Relaxed structures from a DFT study of AlP (F-43m) with Mg on 3.12% of the Al sites (7.6×10²⁰ cm⁻³); periodic array of neutral dopants, at the undoped r2SCAN lattice

They can include metastable forms, forms that only their symmetry keeps from distorting, and reference structures, such as a clean host or a free molecule. Many lattices were held, and may come from another functional.

A doped cell (31 Al, 1 Mg and 32 P atoms), relaxed in r2SCAN on the undoped crystal's lattice:
64
Lattice="10.9567 0 0 0 10.9567 0 0 0 10.9567" pbc="T T T"
Mg 0 0 0
Al 5.478 0 0
Al 2.747 2.747 0.014
Al 0 5.478 0
Al 5.478 5.478 0
Al 8.21 8.21 0.014
P 1.435 1.435 1.435
P 6.851 1.369 1.369
P 4.121 4.121 1.374
P 9.587 4.106 1.369
P 6.836 6.836 1.374
P 1.369 6.851 1.369
P 9.522 9.522 1.435
P 4.106 9.587 1.369
Al 2.747 0.014 2.747
Al 0.014 2.747 2.747
Al 5.48 2.737 2.737
Al 2.737 5.48 2.737
Al 8.22 5.477 2.737
Al 5.477 8.22 2.737
Al 10.943 8.21 2.747
Al 8.21 10.943 2.747
P 4.121 1.374 4.121
P 9.587 1.369 4.106
P 1.374 4.121 4.121
P 6.848 4.109 4.109
P 4.109 6.848 4.109
P 9.583 6.836 4.121
P 1.369 9.587 4.106
P 6.836 9.583 4.121
Al 0 0 5.478
Al 5.478 0 5.478
Al 2.737 2.737 5.48
Al 8.22 2.737 5.477
Al 0 5.478 5.478
Al 5.478 5.478 5.478
Al 2.737 8.22 5.477
Al 8.22 8.22 5.48
P 6.836 1.374 6.836
P 4.109 4.109 6.848
P 9.583 4.121 6.836
P 1.374 6.836 6.836
P 6.848 6.848 6.848
P 4.121 9.583 6.836
P 1.369 1.369 6.851
P 9.587 9.587 6.851
Al 8.21 0.014 8.21
Al 5.477 2.737 8.22
Al 10.943 2.747 8.21
Al 2.737 5.477 8.22
Al 8.22 5.48 8.22
Al 0.014 8.21 8.21
Al 5.48 8.22 8.22
Al 2.747 10.943 8.21
P 9.522 1.435 9.522
P 1.435 9.522 9.522
P 4.106 1.369 9.587
P 1.369 4.106 9.587
P 6.836 4.121 9.583
P 4.121 6.836 9.583
P 9.587 6.851 9.587
P 6.851 9.587 9.587
Al 8.21 2.747 10.943
Al 2.747 8.21 10.943
